Calculated properties

| Formula | Space group | System | expt. | Theory | Remark | Result |
|---|---|---|---|---|---|---|
| (110)-oriented SrMgCrF7 surface | P2_1/c, monoclinic | - | - | r2SCAN+U | - | surface energy σ 0.6 J m-2 |
| SrMg2P2 | P-3m1, trigonal | - | - | r2SCAN | - | lattice thermal conductivity along the a axis at room temperature from the Boltzmann transport equation with r2SCAN 8.01 W/m·K; b-axis lattice thermal conductivity at room temperature from the Boltzmann transport equation with r2SCAN 8.01 W/m·K; phonon thermal conductivity along the c axis at room temperature from r2SCAN Boltzmann transport calculations 6.35 W/m·K; thermal-conductivity-weighted median phonon mean free path at room temperature from r2SCAN BTE calculations 51.5 nm; lattice contribution to the thermal conductivity at room temperature (directional average, single isotope per element, r2SCAN + BTE) 7.56 W/m·K; 4-phonon to total scattering rate ratio for heat-carrying modes (phonon BTE, r2SCAN, 300 K) 4.0 % |
| LaCuO3 | R-3c | - | - | r2SCAN+rVV10 | - | largest site-resolved magnetic moment 0.71 μB; net magnetization 0.00 T; energy gain of the FM state over the most stable alternative spin configuration -88 meV per magnetic atom |
| GaGeO3 | P-31m, trigonal | - | - | r2SCAN | - | lattice thermal conductivity along the a axis at room temperature from the Boltzmann transport equation with r2SCAN 43.47 W/m·K; b-axis lattice thermal conductivity at room temperature from the Boltzmann transport equation with r2SCAN 43.47 W/m·K; phonon thermal conductivity along the c axis at room temperature from r2SCAN Boltzmann transport calculations 21.65 W/m·K; thermal-conductivity-weighted median phonon mean free path at room temperature from r2SCAN BTE calculations 261.6 nm; lattice contribution to the thermal conductivity at room temperature (directional average, single isotope per element, r2SCAN + BTE) 37.06 W/m·K; 4-phonon to total scattering rate ratio for heat-carrying modes (phonon BTE, r2SCAN, 300 K) 3.4 % |
| MgMnSe2 | R-3m, rhombohedral | - | - | r2SCAN+DMFT at 600 K with no U on the anions | - | optical absorption coefficient α at λ = 633 nm (DMFT) 0.0 per μm; R(633 nm) from DMFT 19 % |
| Ga2SiSe | I-42d, tetragonal | - | - | strained cells' stresses (r2SCAN) | - | longitudinal (P-wave) modulus fed into AMSET 114 GPa |
| HgGa4As4S | R3m, rhombohedral | - | - | DD-RSH-CAM with spin-orbit coupling | - | calculated DD-RSH-CAM minimum direct gap minus fundamental gap 0.00 eV |
| NOF | P2_12_12_1, orthorhombic | - | - | optB86b-vdW | - | mean atomic volume 14 Å3/atom |
| LuRu6P4 | P-6m2, hexagonal | start: PBEsol | - | G0W0@PBEsol | - | PBEsol+G0W0 quasiparticle lifetime of electrons 2 eV above the Fermi level 7.9 fs; PBEsol+G₀W₀ inelastic mean free path (IMFP) of 2 eV electrons 1.3 nm; τh at 2 eV (G₀W₀, PBEsol starting point) 3.7 fs; hole inelastic mean free path at 2 eV (G0W0 on top of PBEsol) 0.7 nm; PBEsol+G₀W₀ inelastic mean free path (IMFP) of 5 eV electrons 0.9 nm |
| chalcopyrite CuAlSe2 | I-42d, tetragonal | temperature: 600, carriers: holes, doping: 19 | - | r2SCAN | - | longitudinal (P-wave) modulus fed into AMSET 114 GPa |
| NiWO4 | P2/c | - | NiWO4 (P2/c): smallest direct gap 3.0 eV (nanostructure, UV-Vis-NIR absorbance) | HSE06 | - | calculated direct band gap 4.20 eV; theoretical density 7.94 g cm⁻³; decomposition energy ΔEd (compound minus competing phases) -46 meV/atom |
| BaZn2O3 | Immm | - | - | r2SCAN | - | calculated bandgap 2.1 eV |
| Sm2Rh3Ge | R-3m, rhombohedral | - | - | r2SCAN | - | theoretical density 10.44 g cm⁻³; decomposition energy ΔEd (compound minus competing phases) -14 meV/atom; density of states at the Fermi level 0.52 per eV per atom |
| BiAuSe | Pca21 | - | - | derived from AMSET without the carriers' screening of phonons (r2SCAN's bands fitted to HSE06's, with spin-orbit coupling), and from the phonons' Boltzmann equation (r2SCAN+D4) | - | maximum n-type thermoelectric figure of merit at 600 K (κL scaled from 300 K) 1.204 |
| (0001)-oriented MgGeTeO6 surface | P312, trigonal | - | - | r2SCAN | - | ionization potential 7.0 eV |
| NaNi4H8 | I-4m2 | (211) surface, no spin | - | r2SCAN | perhaps lowered by a distortion | surface energy σ 0.5 J m-2 |
| Y2B3 | Cmcm, orthorhombic | - | - | r2SCAN | - | theoretical density 4.82 g cm⁻³; decomposition energy ΔEd (compound minus competing phases) 42 meV/atom; cohesive energy 5.89 eV/atom; density of states at the Fermi level 0.31 per eV per atom |
| AgS | C2/m | - | - | optB86b-vdW | - | theoretical density 5.60 g cm⁻³; decomposition energy ΔEd (compound minus competing phases) 116 meV/atom; density of states at the Fermi level 0.21 per eV per atom |
| D019 MoRh3 | P63/mmc | - | - | r2SCAN | - | electrical resistivity due to phonon scattering at room temperature in the direction of highest conductivity (r²SCAN plus any spin-orbit coupling correction) 19.45 μΩ cm |
| (010)-oriented Hf2ZrZnN surface | Cmcm, orthorhombic | - | - | r2SCAN | - | surface energy σ 2.1 J m-2 |
| LaRh2Ge2 | I4/mmm, tetragonal | - | - | r2SCAN | - | ΔHf -1.0 eV/atom |
| MgZnSe2 | P-4m2, tetragonal | - | - | r2SCAN+rVV10 | - | modulus of elasticity in shear 22 GPa; Young modulus 58 GPa |
| SrPdIn | Pnma, orthorhombic | - | - | r2SCAN | - | theoretical density 6.86 g cm⁻³; decomposition energy ΔEd (compound minus competing phases) -16 meV/atom; cohesive energy 3.48 eV/atom; density of states at the Fermi level 0.49 per eV per atom |
| Ca2Cu3Ga6 | P-62m, hexagonal | - | - | r2SCAN | - | redness minus yellowness (a* − b*) -4.5 |
| ZnInAsSe | Pmn2_1, orthorhombic | temperature: 900, bands: hse06, carriers: electrons, doping: 19 | - | strained cells' levels (r2SCAN, without spin-orbit coupling) | - | CBM deformation potential E_def 5.9 eV |
| DyAuIn | P-62m | - | - | PBEsol | - | B0 97 GPa |
| Pb2V3O9 | Cc, monoclinic | - | - | r2SCAN+U | - | theoretical density 6.17 g cm⁻³; decomposition energy ΔEd (compound minus competing phases) 5 meV/atom |
| Ti2VMo2 | I4mm, tetragonal | - | - | r2SCAN | - | ΔHf 0.0 eV/atom |
| Cu2ZnGeSe2S2 | C2, monoclinic | - | - | harmonic phonons in HSE06 (as a correction to r2SCAN's) | - | average phonon frequency (HSE06) 181 cm^-1; vibrational zero-point energy (ZPE) with the HSE06 hybrid functional 33.7 meV/atom; wavenumber of the softest cell-doubling phonon with the HSE06 hybrid functional (negative when imaginary) 54 cm^-1; upper limit of the phonon spectrum calculated with HSE06 384 cm^-1 |
| BiSc4Te3 | I4/mmm, tetragonal | - | - | r2SCAN+rVV10 | - | net magnetization 0.0 Bohr magnetons per atom |
| (631)-oriented Nb8Tc surface | I4/mmm, tetragonal | - | - | r2SCAN | - | E_vac − EF 3.8 eV |
| D019 YAl3 | P63/mmc | (20-21) surface | - | r2SCAN | - | surface energy σ 1.3 J m-2 |